First-principles data

DFT (PBEsol) run on LaFe2Ir2As12 (C2/m) finished: mean atomic volume = 17.8 Å³ per atom
DFT (PBE) run on cadmium hafnate (CdHfO3) (Cm) finished: mean atomic volume = 12.8 Å³ per atom
SevenNet-l3i5 (machine-learned potential) run on Sc2SiGeO7 (Cm) finished: mean atomic volume = 12.3 Å³ per atom
PET-OMat-S (machine-learned potential) run on Ga2AsN (P-4m2) finished: mean atomic volume = 17.1 Å³ per atom
rigid-ion Morse (force field) run on monoclinic zirconium(IV) oxide finished: mean atomic volume = 11.8 Å³ per atom; vs experiment: volume 11.72 Å³/atom (diffraction)
DFT (PBE) run on Li3As (Fm-3m) finished: mean atomic volume = 14.6 Å³ per atom; vs experiment: Li3As (P63/mmc): volume 16.27 Å³/atom (diffraction)
DFT (PBEsol) run on Fe3CoB4 (Pmn2_1) finished: mean atomic volume = 7.7 Å³ per atom
DFT (PBEsol) run on Mn3Fe3GaAs (P-4m2) finished: mean atomic volume = 11.6 Å³ per atom